{"formula": "FeNi₃S₄", "sg": "I4̄2m, No. 121", "xc": "PBEsol", "softest optical mode frequency at q = 0 (negative if unstable) [1/cm]": -43.31}
{"formula": "Fe₃Mn", "sg": "R3̄m, No. 166", "xc": "PBEsol", "volume per atom [Å³/atom]": 10.7}
{"formula": "FeCeSi₂", "sg": "Cmcm, No. 63", "xc": "LDA", "DOS within ~0.2 eV of E_F [states/eV per atom]": 1.201}
{"formula": "C₇H₆N₂", "sg": "P2₁, No. 4", "case": "under 1 GPa pressure", "xc": "HSE06+D3", "computed energy gap [eV]": 4.29}
{"formula": "As₂PTe₃", "sg": "P3̄m1, No. 164", "xc": "LDA", "volume per atom [Å³/atom]": 24.9}
{"formula": "CuAuSr₂P₂", "sg": "P6̄m2, No. 187", "xc": "PET-OMat-S (machine-learned potential)", "remark": "without LO-TO splitting", "highest-frequency Γ mode without LO–TO splitting [1/cm]": 246}
{"formula": "AsF₃", "sg": "P6₃/mmc, No. 194", "xc": "HSE06", "volume per atom [Å³/atom]": 10.6}
{"formula": "In₃RhIr₂Zr₃", "sg": "P6̄2m, No. 189", "case": "keeping the Zr₃Ir₂RhAl₃ lattice", "xc": "optB88-vdW", "DOS within ~0.2 eV of E_F [states/eV per atom]": 0.523}
{"formula": "Cu2MnSnS4", "sg": "Aem2", "xc": "SevenNet-l3i5 (machine-learned potential)", "volume per atom [Å³/atom]": 20.6}
{"formula": "TiGaInScO₆", "sg": "R3, No. 146", "xc": "LDA", "DOS within ~0.2 eV of E_F [states/eV per atom]": 0.538, "spin polarization around the Fermi energy [%]": 90.80, "largest local spin magnetic moment μ_spin [μB]": 0.701}
{"formula": "Nb6GaSn", "sg": "Pm-3", "case": "on the lattice of Nb6AlGa", "xc": "r2SCAN", "DOS within ~0.2 eV of E_F [states/eV per atom]": 1.374}
{"formula": "PdSrBr₆", "sg": "R3̄m, No. 166", "xc": "PBEsol", "formation energy per atom [eV per atom]": -1.08}
{"formula": "ordered NaAl₀.₂₅Ga₀.₇₅O₂", "sg": "P1, No. 1", "xc": "PBEsol", "effective mass of electrons [m₀]": 0.37}
{"formula": "Ga₂MnSbO₈", "sg": "Cmmm, No. 65", "case": "under 5 GPa pressure", "xc": "HSE06", "total magnetic moment per atom [μB per atom]": 0.17}
{"formula": "NbAu₃Se₃Te", "sg": "R3m, No. 160", "xc": "PBEsol", "k at 193 nm": 1.387}
{"formula": "ordered Hf₁.₅Ti₀.₅CS", "sg": "P6̄m2, No. 187", "xc": "PBEsol", "volume per atom [Å³/atom]": 14.0}
{"formula": "molysite (FeCl3)", "sg": "R-3", "xc": "rVV10", "remark": "not the ground state", "elastic stiffness c44 [GPa]": 5.84, "largest local spin magnetic moment μ_spin [μB]": 3.886, "polycrystalline Poisson's ratio ν (Hill average)": 0.279, "experiment": "ordered moment 4.3 μB (for Fe, 4.2 K)"}
{"formula": "C₁₂H₄F₄At₂O₂", "sg": "P1̄, No. 2", "xc": "LDA", "remark": "doubtful", "effective mass of electrons [m₀]": 2.50}
{"formula": "ordered ZnS₀.₂₅Se₀.₇₅", "sg": "Pc, No. 7", "xc": "CAM-B3LYP", "remark": "doubtful: it includes the strain energy of another functional's geometry", "energy difference ΔE with respect to the Pmn21 ordered configuration [meV/atom]": 1.778}
{"formula": "FeRbCl₃", "sg": "Pm3̄m, No. 221", "xc": "PBEsol+SOC", "largest local spin magnetic moment μ_spin [μB]": 3.343, "maximum absolute local orbital moment [μB]": 0.262, "experiment": "FeRbCl3 (P63/mmc): ordered moment 2 μB (for Fe, 1.6 K, neutron powder diffraction)"}
{"formula": "Au₂Ni", "sg": "Cmmm, No. 65", "xc": "r2SCAN", "lattice parameter c [angstrom]": 3.674, "theoretical density [g/cm3]": 16.42, "mean nearest-neighbor separation [angstrom]": 2.683}
{"formula": "CoFeSi", "sg": "Pnma, No. 62", "case": "ε_biax = +1.2% in the (010) plane", "xc": "HSE06", "DOS within ~0.4 eV of E_F [states/eV per atom]": 0.340, "spin polarization around the Fermi energy [%]": -37.55, "largest local spin magnetic moment μ_spin [μB]": 2.788}
{"formula": "C₁₄H₁₆Cu₂N₈S₄", "sg": "P1̄, No. 2", "case": "under 0.5 GPa pressure", "xc": "MN15", "largest local spin magnetic moment μ_spin [μB]": 0.498}
{"formula": "Sb6TeSe3", "sg": "Pm", "case": "+2.4% biaxial strain in the (100) plane", "xc": "r2SCAN", "lattice constant a [angstrom]": 7.152, "unit-cell parameter b [angstrom]": 4.278, "lattice parameter c [angstrom]": 10.58, "theoretical density [g/cm3]": 5.942, "mean nearest-neighbor separation [angstrom]": 2.887, "shortest bond length from Se to its first coordination sphere [angstrom]": 2.792}